ScCu$_4$Al (F$\bar{4}$3m) by rev-vdW-DF2 → volume 13.8 Å³ per atom
Pt$_4$Pd$_6$LiCu (I4/mmm) by GGA-PBEsol → volume 14.1 Å³ per atom
Co$_4$Si (I4/m), -1.5% strain applied along the [001] axis by MACE-MPA-0 (machine-learned potential) → volume 10.7 Å³ per atom
Ga$_4$N$_2$PAs (I$\bar{4}$2m) by GGA-PBEsol → volume 15.9 Å³ per atom
BiSbSe3 (P21/m) by CAM-B3LYP → volume 34.3 Å³ per atom
Bi2Se2Te (Immm) by DFT-LDA → volume 32.3 Å³ per atom; vs experiment: Bi2Se2Te (R-3m): volume 29.43 Å³/atom (diffraction)
MgCu$_2$GeO$_4$ (I$\bar{4}$) by HISS → volume 11.8 Å³ per atom
MgSe (P4$_2$/mnm) by r²SCAN+D3(BJ) (remark: doubtful: the cell's symmetry or starting geometry may have kept it from a lower structure) → volume 26.9 Å³ per atom